First-principles data

Formula, Symmetry, Case, Method, Volume [Å³ per atom], experiment
Cu2ZnB2S5, P1, -, HSE06, 15, -
Cs2Ca8Pb3Bi2, I4/mmm, -, PBE, 41, -
CaRhF7, P-1, -, r2SCAN, 14, -
Pb2CdF6, Immm, -, r2SCAN, 16, -
LiCrV2O4, C2/c, -, r2SCAN+U, 9, -
Y2MnTe4, Fd-3m, -, PBE, 34, -
Li2SrMgF6, R3, -, HSE06, 12, -
RbLi3TiO4, P-1, -, r2SCAN, 11, -
Mo3Se2I2, P1, no spin, r2SCAN, 25, -
Cs2NaCuCl6, Fm-3m, -, r2SCAN, 27, -
heterosite ferric orthophosphate, -, -, r2SCAN+rVV10, 11, volume = 11.32 Å³/atom (diffraction)
ScReB4, P6/mmm, -, r2SCAN, 9, -
cobalt(IV) oxide (CoO2), I-42d, -, r2SCAN+U, 19, CoO2 (Cm): volume = 10.12 Å³/atom (diffraction)
Zr2Ge2N5, P-3m1, -, r2SCAN, 12, -
LiCuIn2Te4, I-4, -, r2SCAN+rVV10, 31, -
WOF2, Ima2, -, r2SCAN+rVV10, 14, -